Computed values

Cu₃Mo₂O₉ (space group P1̄), W at the Mo position (site 2 of 2), 1 out of 4
functional: HSE
computed widest gap near the Fermi level: 3.258 eV
computed gap between filled and empty levels: 3.258 eV
largest spin moment on one atom: 0.766 μB

ilmenite-type magnesium metagermanate (space group R3̄)
functional: HSE
computed widest gap near the Fermi level: 5.921 eV
computed gap between filled and empty levels: 5.921 eV
measured: MgGeO3 (Pbca): optical gap = 5.68 eV (polycrystal, 295 K, diffuse reflectance)

MgTl₂SnTe₄ (space group I4̄2m), neutral interstitial Sn, cell size N_atoms = 32
functional: r²SCAN
computed widest gap near the Fermi level: 0.208 eV
computed gap between filled and empty levels: 0.208 eV

monoclinic InVO4 (space group C2/m)
functional: AM05
computed widest gap near the Fermi level: 3.051 eV
computed gap between filled and empty levels: 3.051 eV